Calculations on Sr2ZnWO6 in P21/c with PBE0@PBE yield a computed band gap of 5.70 eV.

Measurements on bulk YBi (Fm-3m) find a band gap of 0 eV (metallic, no gap). Calculations on the (001) surface of rock-salt YBi in Fm-3m (15.6 Å film) with DFT (PBE) yield a computed band gap of 0.00 eV.

Experiment gives ZnCdSe2 (alloy, F-43m) a band gap of 2.1 eV (experimental value quoted from Adachi's 2009 compilation). Calculations on ZnCdSe2 in R3m with revPBE yield a computed band gap of 0.97 eV.

Experimentally, bulk SnSb (alloy, R-3m) has a band gap of 0 eV (metallic, no gap). Calculations on the (001) rock-salt tin antimonide surface (slab thickness = 15.5 Å) with DFT (PBEsol) yield a computed band gap of 0.00 eV.

Measurements on bulk NiSi (Pnma) find a band gap of 0 eV (metallic, no gap). Calculations on the (010) surface of NiSi in Pmmn (13.1 Å film) with DFT-LDA yield a computed band gap of 0.00 eV.

As measured, GeTe (R3m) has an optical gap of 0.5 eV. Calculations on cubic germanium telluride in Fm-3m with PW91 yield a computed band gap of 0.15 eV.

Calculations on a freestanding sheet of germanane (germanium monohydride) in P-3m1 (1-layer-thick film) with DFT-LDA yield a computed band gap of 1.26 eV.

In the lab, bulk GeO2 (rutile, P42/mnm) shows a band gap of 4.6 eV. With HSE03, we obtain for the (001) α-cristobalite germanium dioxide surface in P41212 (slab thickness = 5.5 Å) a computed band gap of 3.35 eV.

Calculations on TeSe5 in C2 with HSE06@PBE yield a computed band gap of 1.23 eV.

As measured, bulk Y2O3 (bixbyite, Ia-3) has a band gap of 5.5 eV. Calculations on the (0001) yttrium oxide surface in R-3c (slab thickness = 7.5 Å) with DFT-LDA yield a computed band gap of 2.88 eV.

Experimentally, HgGa2Se4 (defect chalcopyrite, I-4) has a band gap of 1.95 eV (298 K). Calculations on mercury gallium selenide in C2 with mBJ yield a computed band gap of 1.89 eV.

With DFT (PBEsol), we obtain for NaMnP in P4/nmm a computed band gap of 0.00 eV.